PET-OMat-S (machine-learned potential) gives PtAgCu2 [#25] a lowest zone-center optical phonon frequency (negative if imaginary) of 84.22 cm-1.

GFN1-xTB (tight binding) gives InN [F-43m] (-2.4% biaxial strain in the (001) plane) a lowest zone-center optical phonon frequency (negative if imaginary) of 433.7 cm-1.

GGA-PBE gives GeSn2N4 [#122] a lowest zone-center optical phonon frequency (negative if imaginary) of 84.14 cm-1.

GFN1-xTB (tight binding) predicts that Ga5N4Sb [I-4m2] (remark: doubtful: it relaxed to a cell whose proportions differ from the given one's by over 8%) has a lowest zone-center optical phonon frequency (negative if imaginary) of 29.68 cm-1.

GGA-PBE gives ordered Ga0.5Al0.5N [#166] a lowest zone-center optical phonon frequency (negative if imaginary) of 184.3 cm-1 and an orientationally averaged electronic relative permittivity εr,∞ of 6.468. In the lab, Ga0.5Al0.5N (alloy, P63mc) shows an electronic permittivity of 4.4 (film, in the basal plane, infrared ellipsometry).

GGA-PBE gives Li2PdIn [#216] (lattice fixed to that of Li2PdAl) a lowest zone-center optical phonon frequency (negative if imaginary) of 184.6 cm-1.

GGA-PBE predicts that BeZnO2 [P3m1] (+1.5% biaxial strain in the (0001) plane, other dimensions held) has a lowest zone-center optical phonon frequency (negative if imaginary) of 179.8 cm-1, an orientationally averaged electronic relative permittivity εr,∞ of 3.846, an orientationally averaged refractive index in the long-wavelength limit of 1.961 and an optical anisotropy Δn (ne − no) of 0.043.

r²SCAN gives zinc-blende AlP [F-43m] (+1.6% biaxial strain in the (001) plane, other dimensions held) a lowest zone-center optical phonon frequency (negative if imaginary) of 422.7 cm-1.

SevenNet-0 (machine-learned potential) gives NaSc2LiO4 [C2/m] a lowest zone-center optical phonon frequency (negative if imaginary) of 104.8 cm-1.

GGA-PBEsol predicts that PbCdSeTe [R3m] (-1.6% uniaxial strain along [0001]) has a lowest zone-center optical phonon frequency (negative if imaginary) of 62.03 cm-1.

PET-OMAD-S (machine-learned potential) predicts that TiSiC2 [#160] (uniaxial strain ∥ [0001]: +0.8%) has a lowest zone-center optical phonon frequency (negative if imaginary) of 159.4 cm-1.

MACE-MPA-0 (machine-learned potential) gives a 2D slab of WS2 (in-plane εxx = εyy = +0.75%) a lowest zone-center optical phonon frequency (negative if imaginary) of 258.6 cm-1.

PET-MAD-S 1.6 (machine-learned potential) gives B2NP [#156] (+2% (11-20) biaxial strain) a lowest zone-center optical phonon frequency (negative if imaginary) of 304.8 cm-1.

GGA-PBE predicts that AlNbO4 [#65] (+2.4% (010) biaxial strain) has a lowest zone-center optical phonon frequency (negative if imaginary) of -98.03 cm-1, an orientationally averaged electronic relative permittivity εr,∞ of 5.248 and an orientationally averaged refractive index in the long-wavelength limit of 2.291.

r²SCAN gives marcasite-type RuP2 [Pnnm] (+3% uniaxial strain along [100], other dimensions held) a lowest zone-center optical phonon frequency (negative if imaginary) of 185.2 cm-1.

GGA-PBEsol predicts that ordered PbHf0.5Zr0.5O3 [#123] (under an applied pressure of 3 GPa) has a lowest zone-center optical phonon frequency (negative if imaginary) of -125.7 cm-1.

SevenNet-l3i5 (machine-learned potential) predicts that SnCSi2Se8 [P3m1] has a lowest zone-center optical phonon frequency (negative if imaginary) of -72.90 cm-1.

PBE+D3(BJ) predicts that ordered W0.5Mo0.5S1.5Se0.5 [#8] (+2.25% shear, axes [001] and [010]) has a lowest zone-center optical phonon frequency (negative if imaginary) of 133.9 cm-1.

AM05 gives BaAlSi [#187] (-1.5% biaxial (0001) strain at constant perpendicular cell length) a lowest zone-center optical phonon frequency (negative if imaginary) of 112.7 cm-1.

PET-OMat-S (machine-learned potential) predicts that Ag3Co3Sn2 [R-3m] has a lowest zone-center optical phonon frequency (negative if imaginary) of 58.28 cm-1.

PET-MAD-S 1.6 (machine-learned potential) predicts that B5P4Sb [#44] has a lowest zone-center optical phonon frequency (negative if imaginary) of 146.3 cm-1.

MACE-MPA-0 (machine-learned potential) gives Ti3V2Ge3 [#193] a lowest zone-center optical phonon frequency (negative if imaginary) of 96.87 cm-1.

r²SCAN predicts that vacancy-ordered double perovskite Cs2SnI6 has a lowest zone-center optical phonon frequency (negative if imaginary) of 11.86 cm-1.

MACE-MPA-0 (machine-learned potential) gives GePN3 [#38] a lowest zone-center optical phonon frequency (negative if imaginary) of 112.0 cm-1.

r²SCAN gives ordered AlAs0.5Sb0.5 [#156] (-3% biaxial (0001) strain at constant perpendicular cell length) a lowest zone-center optical phonon frequency (negative if imaginary) of 35.48 cm-1.

GGA-PBEsol predicts that theta-Al2O3 [#12] has a lowest zone-center optical phonon frequency (negative if imaginary) of 185.7 cm-1.

GGA-PBE predicts that YGaN2 [#115] has a lowest zone-center optical phonon frequency (negative if imaginary) of 159.7 cm-1 and an orientationally averaged electronic relative permittivity εr,∞ of 7.133.

r²SCAN predicts that YGaAlN3 [#156] has a lowest zone-center optical phonon frequency (negative if imaginary) of 91.48 cm-1 and an orientationally averaged electronic relative permittivity εr,∞ of 7.385.

GGA-PBE predicts that KFeTi2O6 [#123] has a lowest zone-center optical phonon frequency (negative if imaginary) of -273.9 cm-1.

GGA-PBE gives Al2NP [P3m1] (remark: doubtful: the k-mesh, or the interpolation on it, may be too coarse) a lowest zone-center optical phonon frequency (negative if imaginary) of 147.5 cm-1.

rigid-ion Morse (force field) predicts that Ba2SrTi3O9 [#99] (remark: doubtful) has a lowest zone-center optical phonon frequency (negative if imaginary) of 101.7 cm-1.

SevenNet-l3i5+D3(BJ) (machine-learned potential) predicts that ordered AlTe0.25Se0.25S0.5 [#156] has a lowest zone-center optical phonon frequency (negative if imaginary) of 20.79 cm-1.